First-principles data

TiS2 [I41/amd] by HSE06 hybrid DFT → calculated max. energy gap near EF 0.235 eV, calculated highest occupied to lowest unoccupied eigenvalue gap 0.235 eV [measured: TiS2 (1T, P-3m1): band gap 0.17 eV]
brownmillerite-type C2A, Al-site Cd (4-fold site), 1 in 8 by r²SCAN+D3(BJ)-ATM (remark: doubtful: the moment doesn't fit the electron count, so bands are partly filled on this k-mesh) → calculated max. energy gap near EF 3.737 eV, calculated highest occupied to lowest unoccupied eigenvalue gap 0.000 eV
Cs4AuBr3 [Cmmm], neutral Au-on-Br antisite defect (site 2 of 2), 32-atom cell by DFT (PBEsol) → calculated max. energy gap near EF 3.253 eV, calculated highest occupied to lowest unoccupied eigenvalue gap 3.253 eV
Fr2NaAsBr6 [Fm-3m], neutral Na vacancy, 40-atom cell by optPBE-vdW → calculated max. energy gap near EF 2.286 eV, calculated highest occupied to lowest unoccupied eigenvalue gap 0.000 eV
wurtzite gallium mononitride [P63mc], Ga-site Bi, 1 in 18 by DFT (PBEsol) → calculated max. energy gap near EF 0.847 eV, calculated highest occupied to lowest unoccupied eigenvalue gap 0.847 eV [measured: undoped GaN (P63mc): band gap 3.3 eV (298 K)]
Pb5S2SeTe2 [Imm2], S-site Br (site 1 of 2), 10% Br by HSE06 hybrid DFT (remark: doubtful: the cells may differ in a second way, such as a distortion that only some of them made, so their differences needn't come from the stated change) → calculated max. energy gap near EF 0.859 eV
LaBi2AlO6 [R3] by DFT-LDA → calculated max. energy gap near EF 2.759 eV, calculated highest occupied to lowest unoccupied eigenvalue gap 2.759 eV
hexagonal diamond elemental silicon by DFT-LDA → calculated max. energy gap near EF 0.324 eV, calculated highest occupied to lowest unoccupied eigenvalue gap 0.324 eV [measured: band gap 1.2 eV (4-layer polytype, optical transmission)]